DD-r2SCANH predicts that β-vanadium(V) oxide has a theoretical smallest valence-to-conduction band gap at the same k-point of 3.479 eV. Measurements on V2O5 (Pmmn) find a smallest direct gap of 2.3 eV (powder, diffuse reflectance). TM gives zinc molybdate (ZnMoO₄) in I4₁/a, No. 88 (at 12 GPa) a theoretical smallest valence-to-conduction band gap at the same k-point of 1.575 eV. Experimentally, ZnMoO4 (wolframite, P2/c) at ambient pressure has a band gap of 3.22 eV.